Calculations on hexagonal HfNiGa (P6̄2m) with r2SCAN meta-GGA yield a cell volume per atom of 15 Å3/atom.
Calculations on tetragonal zirconium silicon telluride (P4/nmm) with r2SCAN meta-GGA yield a cell volume per atom of 23 Å3/atom. Experiment gives it a volume of 21.66 Å³/atom (295 K, diffraction).
Calculations on monoclinic Mg₆SeS₅ (C2/m) with r2SCAN meta-GGA yield a cell volume per atom of 18 Å3/atom.
With DFT-LDA, we obtain for trigonal Sc₂CoCuSn₂ (P3m1) a cell volume per atom of 17 Å3/atom.
With r2SCAN meta-GGA, we obtain for trigonal Na₆Sr₁₈FeRu₅O₃₆ (P3̄) a cell volume per atom of 14 Å3/atom.
Calculations on orthorhombic La₄NiSn₈ (Pmm2) with r2SCAN+rVV10 yield a cell volume per atom of 28 Å3/atom.
Calculations on tetragonal tribarium silicate (I4/mcm) with r2SCAN0 yield a cell volume per atom of 16 Å3/atom. Measurements on it find a volume of 16.62 Å³/atom (diffraction).
Calculations on rhombohedral ordered Hf₀.₂Zr₀.₈N (R3̄m) with r2SCAN meta-GGA yield a cell volume per atom of 12 Å3/atom.
With r2SCAN meta-GGA, we obtain for alpha-Ta5Si3 (I4/mcm) a cell volume per atom of 16 Å3/atom. When Ta5Si3 (I4/mcm) is measured, the volume is 15.76 Å³/atom (diffraction).
Calculations on orthorhombic bismuth tungstate (Aea2) with HSE06 hybrid DFT yield a cell volume per atom of 14 Å3/atom. As measured, Bi2WO6 (Pca21) has a volume of 13.55 Å³/atom (diffraction).
Calculations on tetragonal Ba₄OF₆ (P4₂/nmc) with PBE0 yield a cell volume per atom of 22 Å3/atom.
With r2SCAN+rVV10, we obtain for cubic Rb₂NaYI₆ (Fm3̄m) a cell volume per atom of 44 Å3/atom.
Calculations on monoclinic CuTa₂Te₄ (P2₁/m) with r2SCAN+rVV10 yield a cell volume per atom of 24 Å3/atom.
With r2SCAN meta-GGA, we obtain for Ti4RhAg (P4/mmm) a cell volume per atom of 16 Å3/atom.
Calculations on orthorhombic dysprosium chromite with r2SCAN+U yield a cell volume per atom of 11 Å3/atom. Measurements on it find a volume of 10.97 Å³/atom (diffraction).
Calculations on cubic ScCo₃C (Pm3̄m) with r2SCAN+rVV10 yield a cell volume per atom of 11 Å3/atom.